DFT results

Bi2O3 (bismuth(III) oxide) in Fd-3m by DFT-r2SCAN -> bulk modulus 31 GPa; vs experimental value: Bi2O3 (alpha, monoclinic, P21/c): bulk modulus 85.4 GPa (powder, 300 K, high-pressure synchrotron XRD)
hcp hafnium by DFT-r2SCAN -> bulk modulus 111 GPa; vs experimental value: bulk modulus 110.4 GPa (295 K, ultrasonic interferometry)
Zr4NbN5 in I4/m by DFT-r2SCAN -> bulk modulus 272 GPa
La6Al16Sn16Sb21 in P-3m1 by DFT-r2SCAN -> bulk modulus 51 GPa
SnGeO3 in R-3 by r2SCAN+rVV10 -> bulk modulus 48 GPa
CuIn3P2Te2 in P-4m2 by r2SCAN+rVV10 -> bulk modulus 61 GPa
K2BaSnSeS3 in Cc by DFT-r2SCAN -> bulk modulus 24 GPa
MnCd2In4Pb2 in C2/m by DFT-r2SCAN -> bulk modulus 45 GPa
Ba2CaBi2 in Pnma by r2SCAN+rVV10 -> bulk modulus 25 GPa
paramontroseite vanadium dioxide in Pnma by DFT-r2SCAN -> bulk modulus 88 GPa; vs experimental value: VO2 (monoclinic M1, P21/c): bulk modulus 194 GPa (single crystal, 300 K, single-crystal XRD equation of state)
InSb3O6 in Pbca by r2SCAN+rVV10 -> bulk modulus 45 GPa
Na4Pt2O in I4/mmm by DFT-r2SCAN -> bulk modulus 74 GPa
Pb3Sb4O9 in R3 by DFT-r2SCAN -> bulk modulus 23 GPa
CuBe4N3 in R-3m by r2SCAN+rVV10 -> bulk modulus 204 GPa
Cu7Be6 in R-3m by DFT-r2SCAN -> bulk modulus 151 GPa
ErWB4 in Pbam by DFT-r2SCAN -> bulk modulus 235 GPa
Sb5Te4 in P-3m1 by r2SCAN+D4 -> bulk modulus 39 GPa
NbCoGe in Pnma by DFT-r2SCAN -> bulk modulus 189 GPa
FeCo3Ni4 in I4/mmm by DFT-r2SCAN -> bulk modulus 216 GPa
GeSb3O6 in P21 by r2SCAN+rVV10 -> bulk modulus 36 GPa
BaMg3Ag2 in P6/mmm by DFT-r2SCAN -> bulk modulus 40 GPa
HgAl2S2 in P-6m2 by r2SCAN+rVV10 -> bulk modulus 29 GPa
Li5Si2B12 in P-1 by DFT-r2SCAN -> bulk modulus 102 GPa
Cs4Pt3S5 in R-3c by DFT-r2SCAN -> bulk modulus 26 GPa
LiCoGa2 in Fm-3m by r2SCAN+rVV10 -> bulk modulus 111 GPa
Zr6CuCd2 in P-62m by DFT-PBEsol -> bulk modulus 105 GPa
Pt2BeGa2 in P-3m1 by DFT-PBEsol -> bulk modulus 166 GPa
Zr2TiS3Br3 in Pmmn by r2SCAN+rVV10 -> bulk modulus 36 GPa
LuCuO3 in Ama2 by r2SCAN+U -> bulk modulus 151 GPa
Mg2Ti3C2O3 in R-3m by DFT-r2SCAN -> bulk modulus 208 GPa
La6Al14Sn18Ge2Sb19 in P-3m1 by DFT-PBEsol -> bulk modulus 50 GPa
Sn2TeSe in P2_1/c by r2SCAN+rVV10 -> bulk modulus 27 GPa